Simulation summary

compound & symmetry & method & remark & volume [Å³/atom] & experiment \\
\hline
Ruddlesden–Popper Cs$_{2}$CdCl$_{4}$ & - & r²SCAN & - & 34 & volume 33.36 Å³/atom (diffraction) \\
In3Ga3SSe5 & Cm & rVV10 & - & 28 & - \\
Mn$_{2}$OsSi & F$\bar{4}$3m & OFR2 & not the ground state & 12 & - \\
VMo$_{2}$W$_{3}$ & P4/mmm & GGA-PBEsol & - & 15 & - \\
ordered Ga$_{2}$GeTe$_{0.5}$Se$_{0.5}$ & I$\bar{4}$ & PBEsol+D3 & - & 25 & - \\
SrLi$_{2}$Te$_{2}$ & I4/mmm & r²SCAN & - & 27 & - \\
ordered Sc$_{0.25}$In$_{0.5}$Ga$_{0.25}$N & C2/m & r²SCAN & - & 12 & - \\
ordered InSn$_{0.5}$Ge$_{0.5}$Se$_{2}$ & P2/m & GGA-PBEsol & - & 24 & - \\
ordered Ga$_{0.5}$Al$_{1.5}$PBi & R3m & HSE03 & - & 26 & - \\
ordered GaP$_{0.2}$As$_{0.8}$ & I$\bar{4}$m2 & GGA-PBEsol & - & 22 & - \\
HfMgAl$_{2}$ & P4/mmm & r²SCAN & - & 18 & - \\
AcAg2BSeS3 & P1 & vdW-DF2 & - & 23 & - \\